At the DFT (r2SCAN) level, monoclinic VO₅S (No. 14) shows a volume of 11.2 Å³ per atom. When VO5S (Pnma) is measured, the volume is 11.70 Å³/atom (292 K, diffraction).

According to r²SCAN+U, Bi7ScMo6O30 (R-3) has a volume of 13.5 Å³ per atom.